ordered AlP<sub>0.2</sub>Sb<sub>0.8</sub> [R3m]; PET-OMAD-S+D3(BJ) (machine-learned potential) (remark: without LO-TO splitting); highest Γ-point phonon frequency: 424 1/cm
La<sub>6</sub>Pb<sub>3</sub>O<sub>2</sub> (lanthanum lead oxide) [I4/mmm]; r²SCAN (remark: without LO-TO splitting); highest Γ-point phonon frequency: 280 1/cm
Sc2TeS [R3m]; BEEF-vdW (remark: without LO-TO splitting); highest Γ-point phonon frequency: 316 1/cm
Ag<sub>3</sub>BiSe<sub>4</sub> (silver bismuth selenide) [P-43m]; LDA (remark: without LO-TO splitting); highest Γ-point phonon frequency: 192 1/cm
Pt<sub>2</sub>Pd<sub>3</sub> intermetallic [I4/mmm]; r²SCAN (remark: without LO-TO splitting); highest Γ-point phonon frequency: 203 1/cm
ScTi<sub>2</sub>Al<sub>4</sub> intermetallic [I4/mmm]; GGA-PBEsol (remark: without LO-TO splitting); highest Γ-point phonon frequency: 390 1/cm
Sr<sub>3</sub>Ti<sub>2</sub>ZrO<sub>9</sub> (strontium titanium zirconium oxide) [P-3m1]; MACE-MPA-0 (machine-learned potential) (remark: without LO-TO splitting); highest Γ-point phonon frequency: 821 1/cm
Ga<sub>7</sub>As<sub>6</sub>P [I-4m2]; GGA-PBEsol (remark: without LO-TO splitting); highest Γ-point phonon frequency: 350 1/cm
L12 Fe<sub>3</sub>Pt [Pm-3m], under biaxial strain of -2.4% in the (110) plane; r²SCAN (remark: without LO-TO splitting); highest Γ-point phonon frequency: 292 1/cm
ordered Cd<sub>0.5</sub>Hg<sub>0.5</sub>Te [I-42d]; r²SCAN (remark: without LO-TO splitting); highest Γ-point phonon frequency: 148 1/cm
BaAg<sub>2</sub>GeSSe<sub>3</sub> [P1], uniaxially strained by +1% along [100]; r²SCAN (remark: without LO-TO splitting); highest Γ-point phonon frequency: 364 1/cm
Zr<sub>2</sub>GaP (zirconium gallium phosphide) [R-3m]; PET-MAD-S 1.6 (machine-learned potential) (remark: without LO-TO splitting); highest Γ-point phonon frequency: 353 1/cm
MnNi3Ga2 [P-3m1], -0.75% biaxial strain in the (0001) plane; SevenNet-0 (machine-learned potential) (remark: without LO-TO splitting); highest Γ-point phonon frequency: 235 1/cm
Ti<sub>4</sub>N<sub>2</sub>AsSb [P-6m2]; SevenNet-l3i5 (machine-learned potential) (remark: doubtful: it relaxed to a cell whose proportions differ from the given one's by over 8%; without LO-TO splitting); highest Γ-point phonon frequency: 510 1/cm
LaSbO4 [C2/c]; PET-OMat-S+D3(BJ) (machine-learned potential) (remark: doubtful; without LO-TO splitting); highest Γ-point phonon frequency: 715 1/cm
2H beta-CuCNS; PET-OMat-S (machine-learned potential) (remark: without LO-TO splitting); highest Γ-point phonon frequency: 2194 1/cm [measured: CuCNS (3-layer polytype, R3m): highest zone-centre phonon 2173 cm⁻¹ (powder, Raman)]
VAg<sub>2</sub> intermetallic [Cmcm]; MACE-MPA-0 (machine-learned potential) (remark: not the ground state; without LO-TO splitting); highest Γ-point phonon frequency: 173 1/cm
LiRh<sub>2</sub>Al intermetallic [Fm-3m], using the MnRh<sub>2</sub>Al cell parameters; HSE (remark: without LO-TO splitting); highest Γ-point phonon frequency: 411 1/cm
BaAu<sub>2</sub>O<sub>4</sub> (barium gold oxide) [I4<sub>1</sub>/a], uniaxially strained by +2.4% along [001]; GGA-PBEsol (remark: without LO-TO splitting); highest Γ-point phonon frequency: 602 1/cm
MgZn<sub>2</sub>CdTe<sub>4</sub> (magnesium zinc cadmium telluride) [Pm]; PET-MAD-S 1.6 (machine-learned potential) (remark: without LO-TO splitting); highest Γ-point phonon frequency: 264 1/cm
molybdenum monophosphide (MoP) [P-6m2]; vdW-DF-C09 (remark: without LO-TO splitting); highest Γ-point phonon frequency: 413 1/cm [measured: highest zone-centre phonon 409 cm⁻¹ (single crystal, Raman at room temperature)]
ZrTi<sub>2</sub>Pd<sub>3</sub>Si<sub>3</sub> (zirconium titanium palladium silicide) [P3m1]; GGA-PBEsol (remark: without LO-TO splitting); highest Γ-point phonon frequency: 319 1/cm
ordered AlP<sub>0.5</sub>Sb<sub>0.5</sub> [P3m1], under biaxial strain of +3% in the (0001) plane; GGA-PBEsol (remark: without LO-TO splitting); highest Γ-point phonon frequency: 401 1/cm
NaInHfF<sub>6</sub> (sodium indium hafnium fluoride) [P312]; PET-MAD-S 1.6 (machine-learned potential) (remark: without LO-TO splitting); highest Γ-point phonon frequency: 566 1/cm